[DFT (r2SCAN)] Ag5NpO5 (silver neptunium oxide) (C2/m, No. 12): electronic density of states N(EF) with SO coupling = 0.015 per eV per atom
[r²SCAN shifted to the HSE06 gap] LiSrIrF6 (lithium strontium iridium fluoride) (P312, No. 149): direct absorption edge (α = 1 μm⁻¹) = 4.85 eV, calculated absorption onset relative to the band gap = 0.08 eV, direct absorption edge (α = 10 μm⁻¹) = 8.81 eV, α_dir(589 nm) = 0.00 per μm, limiting efficiency of a 0.5-micrometre-thick solar cell based on the direct absorption spectrum = 0.0 %
[DFT (r2SCAN)] Ag2InS3 (silver indium sulfide) (Cc, No. 9): E_form = -0.34 eV atom⁻¹
[r²SCAN+rVV10 shifted to the HSE06 gap] Fr3RbTe2O6 (P-3m1, No. 164): direct absorption edge (α = 1 μm⁻¹) = 4.69 eV, calculated absorption onset relative to the band gap = 0.14 eV, direct absorption edge (α = 10 μm⁻¹) = 4.78 eV, α_dir(589 nm) = 0.00 per μm, limiting efficiency of a 0.5-micrometre-thick solar cell based on the direct absorption spectrum = 0.0 %
[DFT (r2SCAN)] intermetallic Pd15CuIn4 (P4/mmm, No. 123): density of states at the Fermi level = 0.67 per eV per atom
[DFT (r2SCAN)] ordered Ba0.5Ca0.5PtSn (P-3m1, No. 164): average Bader charge of Ba = 1.34 e, average Bader charge of Ca = 1.36 e, average Bader charge of Pt = -1.44 e, average Bader charge of Sn = 0.09 e
[r²SCAN+rVV10] C28H28CuN2O8 (P-1, No. 2): energy above the convex hull = 183 meV atom⁻¹, E_coh = 5.02 eV atom⁻¹, density ρ = 1.58 g/cm³
[DFT (r2SCAN)] HfZrTiPd4As4 (Pm): average Bader charge of Hf = 1.72 e, average Bader charge of Zr = 1.67 e, average Bader charge of Ti = 1.51 e, average Bader charge of Pd = -0.44 e, average Bader charge of As = -0.78 e
[r²SCAN+U+rVV10] Rb2CuMnCl5 (rubidium copper manganese chloride) (Cmc21, No. 36): average Bader charge of Rb = 0.86 e, average Bader charge of Cu = 0.62 e, average Bader charge of Mn = 1.45 e, average Bader charge of Cl = -0.76 e
[r²SCAN+rVV10] SrBa3As2N (Immm, No. 71): elastic tensor component C44 = 20.4 GPa, elastic tensor component C55 = 18.2 GPa, elastic tensor component C66 = 28.1 GPa
[DFT (r2SCAN)] Gd2Pd2O5 (gadolinium palladium oxide) (P42/m, No. 84): effective mass of electrons = 1.70 m₀
[DFT (r2SCAN)] holmium orthovanadate (HoVO4) (I41/a, No. 88): bulk modulus K = 164 GPa [experiment: bulk modulus 160 GPa (powder, high-pressure XRD in argon)]
[DFT (r2SCAN)] SrZnOS (Cmc21): ∂Eg/∂p = 57.4 meV/GPa, calculated change in band gap per unit volumetric strain = -3.75 eV, calculated aV (lowest direct gap) = -3.75 eV, bulk modulus = 65.4 GPa
[r²SCAN+rVV10] Y3RhTe (yttrium rhodium telluride) (P21/m, No. 11): optical absorption per unit volume of a small spherical particle in water between 400 and 700 nm = 18 μm²/μm³, optical absorption per unit volume of a small spherical particle in water between 700 and 1350 nm = 9.1 μm²/μm³
[DFT (r2SCAN)] TaAgO2F2 (P21/m, No. 11): calculated minimum direct energy gap = 3.17 eV, calculated band gap including spin-orbit coupling = 2.95 eV
[DFT (r2SCAN)] Hf4WZn3 (P4/mmm): E_form = -0.18 eV atom⁻¹
[hybrid DFT (HSE06)] C16H18NPS2 (P-1): calculated minimum direct energy gap = 3.52 eV, calculated band gap including spin-orbit coupling = 3.50 eV
[DFT (r2SCAN)] intermetallic V2W2Cr (C2/m, No. 12): unscreened Drude plasma frequency ħω_p = 5.20 eV, minimum unscreened ħω_p over polarizations = 5.01 eV, lowest volume plasmon energy Ep = 11.01 eV, solar absorptance of an opaque sample = 35 %, luminous transmittance T_lum for a 10 nm thin film = 15 %, spectral width of the hyperbolic regime = 0.00 eV
[DFT (r2SCAN)] HgLi2P4O12 (P21/c, No. 14): effective mass mn* for electrons 21° away from the c axis = 0.94 m₀, electron effective mass me* along the b direction = 1.2 m₀, electron effective mass at 21° from the normal to the bc plane = 1.2 m₀
[DFT (r2SCAN)] intermetallic Ca3Sn4 (Immm, No. 71): mean Bader basin volume V_Bader of Ca = 16.3 Å3, mean Bader basin volume V_Bader of Sn = 41.4 Å3
[DFT (r2SCAN)] LiLaC2O6 (C2/c, No. 15): effective mass of electrons = 18.00 m₀
[DFT (r2SCAN)] Na2PtIr2S6 (C2/m): mean Bader basin volume V_Bader of Na = 9.6 Å3, mean Bader basin volume V_Bader of Pt = 16.3 Å3, mean Bader basin volume V_Bader of Ir = 16.2 Å3, mean Bader basin volume V_Bader of S = 24.3 Å3
[r²SCAN+U] FeRuO4 (iron ruthenium oxide) (P21/c, No. 14): shear modulus G = 97.1 GPa, modulus of elasticity = 253 GPa, Poisson's ratio σ = 0.30, density ρ = 5.81 g/cm³, bulk modulus = 210 GPa, universal anisotropy index A^U = 2.0
[DFT (r2SCAN)] beta-Ge3N4 (P63/m): principal component of the electric field gradient at the germanium site = 2.61 ×10²¹ V/m², asymmetry parameter of the electric field gradient at Ge = 0.48, magnitude of CQ(Ge) = 12.4 MHz, highest NQR transition frequency for Ge = 2.03 MHz